r2SCAN predicts that InGa4Al3N8 (space group Cm) (+2% uniaxial strain along [001]) has a hole effective mass m_h* harmonically averaged over directions of 0.694 mₑ.
PBEsol predicts that Pb2TeSeO6 (space group Pm, no. 6) (with the lattice vectors of Ba2TeSeO6) has a nearest-neighbor distance averaged over all atoms of 1.932 Å and a first-shell ⟨d⟩ at the Pb site of 2.821 Å.
r2SCAN+rVV10 predicts that tin germanide (SnGe) (space group F-43m, no. 216) (pressurized to 2 GPa) has a calculated band-gap energy of 0.00 eV.
PBEsol predicts that a two-dimensional crystal of cadmium bromide (CdBr2) has a calculated band-gap energy of 3.32 eV.
PET-OMAD-S (machine-learned potential) predicts that indium gallium aluminum arsenide (InGaAlAs3) (space group Pmn2_1, no. 31) has an energy relative to the Cm ordering with 71% unlike pairs of -1.357 meV atom⁻¹.
PBEsol predicts that K4Cl3Br (space group R-3m) (+1% biaxial strain in the (0001) plane) has a volume per atom of 31.8 A^3/atom.
HSE06@PBE gives W2Mo2STe7 (space group Pm, no. 6) (-1% uniaxial deformation along [100]) a calculated band-gap energy of 1.11 eV.
PBE0@PBE predicts that gallium aluminum nitride (Ga2AlN3) (space group P3m1, no. 156) (sheared by +2.25% between the [1-100] and [0001] axes) has a calculated minimum vertical band gap of 4.042 eV. Experimentally, Ga2AlN3 (alloy, P63mc) has a band gap of 4.09 eV (film, photoluminescence peak).
PBE gives Fe2PtNi9 intermetallic (space group P4/mmm, no. 123) (+1% uniaxial deformation along [100]) a near-Fermi-level density of states (DOS, window half-width ≈ 0.4 eV) of 1.093 states/eV per atom, an electron spin polarization in an energy window around E_F of -54.40 %, a max. atomic spin moment m_s of 2.896 Bohr magnetons, a strain-induced change in total energy of 0.553 meV atom⁻¹ and a uniaxial stress σ (positive in tension) of 1.573 GPa.
r2SCAN predicts that TiMo2Si2C5 (space group R3m, no. 160) (+1.5% uniaxial deformation along [1-100]) has a calculated band-gap energy of 0.00 eV.
PBEsol gives ringwoodite (Mg2SiO4) an electron effective mass m* of 0.38 mₑ.
SevenNet-0 (machine-learned potential) gives ruthenium tantalum niobium oxide (RuTaNbO6) (space group C2/m, no. 12) a K_0 of 220 GPa.
PBEsol predicts that vacancy-ordered double perovskite K2HfCl6 has a Poisson's ratio (Voigt–Reuss–Hill average) of 0.284, a longitudinal sound velocity v_l (polycrystalline) of 2.975 km s⁻¹, a transverse sound velocity v_t of the polycrystalline aggregate of 1.633 km s⁻¹ and a Debye temperature from elastic wave velocities of 181.2 K.
PBEsol gives tungsten chromium nitride (WCrN2) (space group P3m1, no. 156) a net spin moment of 0.42 μB per atom.
MACE-MPA-0 (machine-learned potential) gives titanium germanide (TiGe) (space group P6_3/mmc, no. 194) a frequency of the lowest Γ-point optical mode (negative values denote imaginary frequencies) of 85.06 1/cm.
PET-OMAD-S (machine-learned potential) predicts that B2 MgAg (space group Pm-3m, no. 221) has a Hill shear modulus of 27.13 GPa, an isotropic Young's modulus in the Voigt–Reuss–Hill (VRH) scheme of 71.72 GPa, an elastic stiffness coefficient c11 of 80.30 GPa, an elastic stiffness coefficient c12 of 60.40 GPa, an elastic stiffness coefficient c44 of 51.66 GPa and a Poisson's ratio (Voigt–Reuss–Hill average) of 0.322. Experiment gives MgAg (Pm-3m) a C11 of 85 GPa, a C12 of 56 GPa (B2, single crystal, 298 K) and a C44 of 47.5 GPa (at 300 K, by ultrasonic pulse-echo, on a single crystal).
LDA gives a two-dimensional crystal of SnGeSeTe (uniaxial strain ε_yy = +1.6%, y in-plane and ⊥ shortest lattice vector) a lattice parameter a of 4.111 Å, a b lattice parameter of 4.540 Å, a nearest-neighbor distance averaged over all atoms of 2.677 Å, a thickness excluding van der Waals radii of 2.787 Å, a shortest center-to-vertex distance in the Se coordination polyhedron of 2.658 Å and a longest Se–X distance (X = first-shell neighbor) of 2.663 Å.
EAM (force field) predicts that Fe4Co5Ni intermetallic (space group P4/mmm, no. 123) (remark: without LO-TO splitting) has a highest Γ-point phonon frequency of 288 1/cm.
PET-OMat-S (machine-learned potential) gives zirconium titanium silicide (ZrTiSi2) (space group Pmn2_1, no. 31) (biaxial ε_∥ = -2.4%, (001) plane) a volume per atom of 15.8 A^3/atom.
PBE+D3 predicts that In6AlAs7 (space group I-4m2) has a calculated band-gap energy of 0.00 eV.
rigid-ion Morse (force field) predicts that BaCaZr2O6 (space group Cmmm) has a volume per atom of 14.2 A^3/atom.
PBEsol predicts that NiCuAl (space group I4mm) (+2% biaxial strain in the (100) plane) has a lattice constant c of 8.440 Å, a ρ of 7.034 g cm⁻³, a nearest-neighbor distance averaged over all atoms of 2.454 Å, a shortest center-to-vertex distance in the Cu coordination polyhedron of 2.500 Å and a longest Cu–X distance (X = first-shell neighbor) of 2.967 Å.
r2SCAN+D3(BJ) gives SrBi3 (space group Pm-3m) a calculated band-gap energy of 0.00 eV. Experiment gives it a band gap of 0 eV (a metal, no gap).
PBE predicts that lithium indium germanide (LiIn2Ge2) (space group I4_1/amd, no. 141) has an enthalpy of formation of 0.04 eV per atom.